Task: estimate the DFT-r2SCAN result for hexagonal BN (-0.8% uniaxial strain parallel to [11̄00]) (remark: doubtful).
Answer: hole mass (harmonic mean over directions) 1.242 m_e

Task: estimate the DFT-r2SCAN result for orthorhombic In₄TeSe₂S [Fmm2] ((001)-plane biaxial strain: -1%).
Answer: longest distance from In to its first shell of neighbours 3.557 Å and strain normal to the (001) plane 0.830 %

Q: What does SevenNet-l3i5 (machine-learned potential) give for n = 2 Ruddlesden–Popper Sr₃Ti₂O₇?
A: The volume is 13.3 Å³/atom.
Measurements on it find a volume of 12.92 Å³/atom (diffraction).

Task: estimate the MACE-MPA-0 (machine-learned potential) result for tetragonal CoPdMn [I4mm] (remark: not the ground state; doubtful: it relaxed to a cell whose proportions differ from the given one's by over 8%; without LO-TO splitting).
Answer: highest zone-center phonon 205 cm-1

Q: What does DFT-PBE give for trigonal ordered Ga₀.₅Al₀.₅N [P3m1] (P3m1-ordered, unlike-pair fraction 33%) (remark: doubtful: it includes the strain energy of another functional's geometry)?
A: The formation energy is -0.84 eV/atom.

Q: What does PET-OMAD-S (machine-learned potential) give for cubic LiH [Fm3̄m] ((001)-plane biaxial strain: -2%)?
A: The energy relative to the unstrained cell is 1.833 meV/atom and the mean in-plane stress, positive in tension is -1.994 GPa.

Task: estimate the PET-OMAD-S (machine-learned potential) result for tetragonal SnBi₂Te₄ [I4̄m2] (at p = 4 GPa).
Answer: volume 31.2 Å³/atom

Task: estimate the DFT-r2SCAN result for L11 NiCu [R3̄m] (remark: doubtful: it includes the strain energy of another functional's geometry).
Answer: formation energy 0.04 eV/atom

Q: What does GW (G0W0@PBE) give for rocksalt NaH?
A: The computed smallest direct gap is 6.981 eV.

Task: estimate the HSE03 result for Mn3GaN [Pm-3m].
Answer: magnetic moment 1.91 μB/atom

Q: What does DFT-HSE06 give for trigonal Ga₂BAs₃ [P3m1] ((0001)-plane biaxial strain: +2%)?
A: The computed smallest direct gap is 0.432 eV.

Task: estimate the PET-OMat-S (machine-learned potential) result for orthorhombic ZrIrSi₂ [Pmn2₁].
Answer: bulk modulus 171 GPa

Task: estimate the rVV10 result for hexagonal CoSb₆Te₂ [P6̄2m] (at p = 4 GPa) (remark: doubtful).
Answer: density of states at the Fermi level 0.650 states/eV per atom

Task: estimate the rev-vdW-DF2 result for trigonal ordered MoSe₁.₅Te₀.₅ [P3m1] (+1.6% biaxial strain parallel to (0001), zero out-of-plane strain).
Answer: computed band gap 0.51 eV
Experimentally, MoSe1.5Te0.5 (alloy, P63/mmc) has an optical gap of 1.42 eV (1 layer, photoluminescence peak).

Task: estimate the DFT (LDA) result for cubic ordered Cd₀.₂₅Zn₀.₇₅O [P4̄3m] (remark: doubtful: the gap is so narrow that the bands may be inverted).
Answer: hole mass (harmonic mean over directions) 0.178 m_e

Q: What does AM05 give for antifluorite Mg₂Sn [Fm3̄m]?
A: The lowest optical phonon at the zone centre (negative if imaginary) is 192.7 cm⁻¹.

Q: What does GW (G0W0@PBE) give for orthorhombic GaAl₂BN₄ [Pmm2]?
A: The computed smallest direct gap is 4.334 eV.

Q: What does DFT-r2SCAN give for orthorhombic TiTaCoAl₃ [Amm2] (remark: doubtful: it includes the strain energy of another functional's geometry)?
A: The formation energy is -0.34 eV/atom.

Task: estimate the DFT-PBEsol result for TlGaTe2 [R-3m].
Answer: formation energy -0.24 eV/atom

Q: What does SevenNet-0 (machine-learned potential) give for rhombohedral PbCd₃Se₄ [R3m]?
A: The lowest optical phonon at the zone centre (negative if imaginary) is 18.60 cm⁻¹.

Task: estimate the r2SCAN+rVV10 result for trigonal WMoS₃Se [P3m1].
Answer: volume 18.7 Å³/atom

Q: What does GFN1-xTB (tight binding) give for Co3NiSi4 [R3] (-4.5% uniaxial strain along [1-100], other dimensions held)?
A: The energy relative to the unstrained cell is 21.19 meV/atom and the uniaxial stress, positive in tension is -13.93 GPa.

Q: What does DFT-PBEsol give for orthorhombic ordered Hf₀.₂₅Zr₀.₇₅O₂ [Amm2]?
A: The electron effective mass is 0.82 m_e.

Q: What does DFT-PBEsol give for triclinic Co₂CuPtAl₄ [P1] (+1.6% uniaxial strain parallel to [001])?
A: The density of states within about 0.2 eV of the Fermi level is 0.681 states/eV per atom, the energy relative to the unstrained cell is 1.811 meV/atom and the uniaxial stress, positive in tension is 2.888 GPa.

Task: estimate the r2SCAN+D3(BJ) result for tetragonal MgSn₅O₆ [P4mm].
Answer: electron effective mass 0.37 m_e

Task: estimate the DFT-PBEsol result for YGa2AlN4 [Pm] (-0.8% biaxial strain in the (001) plane).
Answer: longest distance from Y to its first shell of neighbours 2.283 Å and strain normal to the (001) plane 0.705 %

Q: What does DFT-PBEsol give for Al8C3Si3 [Cm] (+1% biaxial strain in the (001) plane)?
A: The density of states within about 0.4 eV of the Fermi level is 0.209 states/eV per atom, the energy relative to the unstrained cell is 1.328 meV/atom and the mean in-plane stress, positive in tension is 1.586 GPa.

Task: estimate the DFT-PBE result for trigonal Sc₂GaN₃ [P3̄m1] ((0001)-plane biaxial strain: -2.25%) (remark: without LO-TO splitting).
Answer: highest zone-center phonon 660 cm-1

Task: estimate the DFT-PBE result for β-Ge₃N₄ [P6₃/m] (+2% uniaxial strain parallel to [0001]).
Answer: mean transverse strain -0.391 %

Q: What does DFT-PBEsol give for monoclinic InAlO₃ [C2/m]?
A: The mean distance from the In site to its 6 nearest neighbours is 2.175 Å.

Q: What does r2SCAN+rVV10 give for 2H-WTe₂ (remark: without LO-TO splitting)?
A: The highest zone-center phonon is 246 cm-1.

Q: What does DFT-PBE give for TeSe5 [C2] (at 1.5 GPa)?
A: The lattice constant a is 7.289 Å, the lattice constant b is 4.161 Å, the lattice constant c is 10.53 Å, the density is 5.436 g/cm³, the mean distance to the nearest neighbour is 2.476 Å and the shortest distance from Se to its first shell of neighbours is 2.424 Å.